DFT results

DFT-PBEsol run on In2AlNSb2 (space group P3m1) finished: crystallographic density D_x = 5.559 g/cm³, mean distance to the closest neighbouring atom = 2.376 Å, a = 4.133 Å, cell length c = 10.38 Å, average nearest-neighbor distance at the 4-coordinate N site = 2.289 Å
DFT-PBEsol run on hexagonal trisodium bismuthide (space group P63/mmc) finished: crystallographic density D_x = 3.789 g/cm³, mean distance to the closest neighbouring atom = 3.161 Å, a = 5.407 Å, cell length c = 9.623 Å, average nearest-neighbor distance at the 11-coordinate Bi site = 3.349 Å [experiment: density 3.7 g/cm³ (X-ray density), a = 5.459, c = 9.674 Å (powder, Debye-Scherrer X-ray diffraction)]
DFT-PBEsol run on HfV3O8 (space group C2/m) finished: crystallographic density D_x = 6.082 g/cm³, mean distance to the closest neighbouring atom = 1.929 Å, a = 9.181 Å, cell length b = 5.900 Å, cell length c = 4.631 Å, β (conventional cell) = 90.68 degrees
DFT-PBEsol run on δ′-niobium(III) nitride finished: crystallographic density D_x = 8.362 g/cm³, mean distance to the closest neighbouring atom = 2.219 Å, a = 2.905 Å, cell length c = 5.811 Å, average nearest-neighbor distance at the 6-coordinate Nb site = 2.219 Å [experiment: a = 2.97, c = 5.55 Å (δ'); NbN (NaCl type, Fm-3m): density 8.4 g/cm³]
DFT-r2SCAN run on Zr3Bi (space group P63/mmc) finished: crystallographic density D_x = 8.721 g/cm³, mean distance to the closest neighbouring atom = 3.134 Å, a = 6.345 Å, cell length c = 5.272 Å, average nearest-neighbor distance at the 12-coordinate Zr site = 3.188 Å
DFT-PBEsol run on In4GaAlAs6 (space group Cm) finished: crystallographic density D_x = 5.284 g/cm³, mean distance to the closest neighbouring atom = 2.553 Å, a = 18.34 Å, cell length b = 4.207 Å, cell length c = 8.413 Å, β (conventional cell) = 103.3 degrees
DFT-PBEsol run on BaCaNb2O6 (space group Imm2) finished: crystallographic density D_x = 5.780 g/cm³, mean distance to the closest neighbouring atom = 2.141 Å, a = 5.688 Å, cell length b = 8.067 Å, cell length c = 5.750 Å, average nearest-neighbor distance at the 6-coordinate Nb site = 2.023 Å
DFT-PBEsol run on Mo3Pt (space group Pm-3m) finished: crystallographic density D_x = 13.30 g/cm³, mean distance to the closest neighbouring atom = 2.773 Å, a = 3.921 Å, average nearest-neighbor distance at the 12-coordinate Pt site = 2.773 Å
DFT-PBEsol run on LiRu3Si2 (space group P6/mmm) finished: crystallographic density D_x = 6.607 g/cm³, mean distance to the closest neighbouring atom = 2.525 Å, a = 5.363 Å, cell length c = 3.696 Å, average nearest-neighbor distance at the 20-coordinate Li site = 3.253 Å
DFT-PBE run on Y2Al3BN6 (space group P3m1) finished: crystallographic density D_x = 3.980 g/cm³, mean distance to the closest neighbouring atom = 1.892 Å, a = 3.264 Å, cell length c = 15.99 Å, average nearest-neighbor distance at the 4-coordinate Y site = 2.175 Å
DFT-PBE run on MnFePtNi (space group Pmmm) finished: crystallographic density D_x = 11.52 g/cm³, mean distance to the closest neighbouring atom = 2.630 Å, a = 3.656 Å, cell length b = 3.782 Å, cell length c = 3.800 Å, average nearest-neighbor distance at the 12-coordinate Fe site = 2.649 Å
DFT-PBEsol run on Ga2NAs (space group P-4m2) finished: crystallographic density D_x = 5.780 g/cm³, mean distance to the closest neighbouring atom = 2.134 Å, a = 3.597 Å, cell length c = 5.072 Å, average nearest-neighbor distance at the 4-coordinate N site = 2.057 Å